Simulation summary

AlW₂Mo₃ intermetallic in Pm (+2% biaxial strain in the (100) plane) was studied in DFT (r2SCAN), where its longest distance from Mo to its first shell of neighbours equals 3.292 Å and its strain normal to the (100) plane equals -1.479 %.

sodium niobate in Amm2 was studied in DFT-PBEsol, where its computed band gap equals 2.06 eV. Experimentally, NaNbO3 (Pbcm) has a band gap of 3.4 eV (photoconductivity).

TiVMoN₃ (titanium vanadium molybdenum nitride) in P3m1 (at 4 GPa) was studied in LAK, where its computed band gap equals 0.00 eV.

Within optB88-vdW, InTe in P-6m2 is found to have a volume of 37.7 Å³/atom. When InTe (Fm-3m) is measured, the volume is 29.22 Å³/atom (diffraction).